{"formula": "LuCdAsS", "sg": "R3m, No. 160", "xc": "HSE06", "enthalpy of formation [eV/atom]": -1.0}
{"formula": "MgPt3", "sg": "Cmmm, No. 65", "xc": "PET-OMat-S (machine-learned potential)", "enthalpy of formation [eV/atom]": -0.5, "measured": "MgPt3 (Pm-3m): formation enthalpy -178 kJ/mol (powder, 298 K, solution calorimetry in tin)"}
{"formula": "GaTi4Ge", "sg": "P-6m2, No. 187", "xc": "PBEsol", "enthalpy of formation [eV/atom]": -0.6}
{"formula": "Al4GaAs4Sb", "sg": "I-4m2, No. 119", "xc": "mBEEF", "enthalpy of formation [eV/atom]": -0.5}
{"formula": "CuLaP", "sg": "P63/mmc, No. 194", "xc": "SevenNet-0 (machine-learned potential)", "enthalpy of formation [eV/atom]": -1.0}
{"formula": "SnInSb", "sg": "F-43m, No. 216", "xc": "r²SCAN", "enthalpy of formation [eV/atom]": 0.2}
{"formula": "VLi2NaO4", "sg": "I-42m, No. 121", "xc": "RPA@r2SCAN", "enthalpy of formation [eV/atom]": -2.4}
{"formula": "In5Mg3Ni4", "sg": "P-43m, No. 215", "xc": "PBEsol", "enthalpy of formation [eV/atom]": -0.1}
{"formula": "brannerite-type MnV2O6", "sg": "C2/m", "xc": "PBEsol", "enthalpy of formation [eV/atom]": -2.2, "measured": "formation enthalpy -477.9 kcal/mol (298 K, calorimetry)"}
{"formula": "Nb3TaCN", "sg": "Cm, No. 8", "xc": "HSE06", "remark": "doubtful: it includes the strain energy of another functional's geometry", "enthalpy of formation [eV/atom]": -0.7}
{"formula": "MgSi2", "sg": "R-3m, No. 166", "xc": "PET-OMAD-S (machine-learned potential)", "enthalpy of formation [eV/atom]": 0.0}
{"formula": "BaAu2", "sg": "P6/mmm", "xc": "MS-B86bl", "enthalpy of formation [eV/atom]": -0.7}
{"formula": "InGaAlAs3", "sg": "Imm2", "xc": "PET-OMAD-S+D3(BJ) (machine-learned potential)", "enthalpy of formation [eV/atom]": -0.2}
{"formula": "In2K3I5", "sg": "C2/m, No. 12", "xc": "PBEsol", "enthalpy of formation [eV/atom]": -1.2}
{"formula": "V4GeSn3", "sg": "P-43m", "xc": "mBEEF", "remark": "not the ground state", "enthalpy of formation [eV/atom]": 1.0}
{"formula": "In5PSb4", "sg": "R3m", "xc": "HSE06", "remark": "doubtful: it includes the strain energy of another functional's geometry", "enthalpy of formation [eV/atom]": -0.2}
{"formula": "Li4NBr", "sg": "R-3m", "xc": "PBEsol", "enthalpy of formation [eV/atom]": -0.9}
{"formula": "ZnCu2Zr", "sg": "Fm-3m, No. 225", "xc": "PET-OMAD-S (machine-learned potential)", "enthalpy of formation [eV/atom]": -0.2}
{"formula": "AuRb2Cs2Br3", "sg": "Cmmm, No. 65", "xc": "PET-OMat-S (machine-learned potential)", "enthalpy of formation [eV/atom]": -1.5}
{"formula": "La2AuGe", "sg": "Amm2", "xc": "HSE06", "enthalpy of formation [eV/atom]": -0.9}
{"formula": "InWTiC", "sg": "P63mc, No. 186", "xc": "PBEsol", "enthalpy of formation [eV/atom]": -0.4}
{"formula": "Al2GaAuLa", "sg": "Imm2, No. 44", "xc": "HSE06", "remark": "doubtful: it includes the strain energy of another functional's geometry", "enthalpy of formation [eV/atom]": -0.7}
{"formula": "NaClF2", "sg": "P63/mmc, No. 194", "xc": "PET-MAD-S 1.6 (machine-learned potential)", "enthalpy of formation [eV/atom]": -1.7}
{"formula": "YBa2S3", "sg": "P-3m1, No. 164", "xc": "OFR2", "remark": "doubtful: it includes the strain energy of another functional's geometry", "enthalpy of formation [eV/atom]": -2.2}
{"formula": "Sr2YScAg2Se6", "sg": "Cm", "xc": "AM05", "remark": "doubtful: it includes the strain energy of another functional's geometry", "enthalpy of formation [eV/atom]": -1.5}
{"formula": "IrPdGe", "sg": "P63mc, No. 186", "xc": "MS1", "enthalpy of formation [eV/atom]": -0.3}
{"formula": "HgCd3Se2STe", "sg": "Cm, No. 8", "xc": "HSE06", "enthalpy of formation [eV/atom]": -0.6}
{"formula": "Ni3Mo4", "sg": "P6/mmm, No. 191", "xc": "HSE06", "remark": "doubtful: it includes the strain energy of another functional's geometry", "enthalpy of formation [eV/atom]": 0.2}
{"formula": "Ru2CdAl3", "sg": "Cmmm", "xc": "HSE06", "remark": "doubtful: it includes the strain energy of another functional's geometry", "enthalpy of formation [eV/atom]": -0.5}
{"formula": "CaCs2Cl2I2", "sg": "I4/mmm, No. 139", "xc": "MACE-MPA-0 (machine-learned potential)", "enthalpy of formation [eV/atom]": -2.1}
{"formula": "BaLiOH", "sg": "P4/nmm, No. 129", "xc": "PBEsol", "enthalpy of formation [eV/atom]": -1.6}
{"formula": "CaAl2B2O7", "sg": "R32", "xc": "LDA", "remark": "doubtful: it includes the strain energy of another functional's geometry", "enthalpy of formation [eV/atom]": -3.2}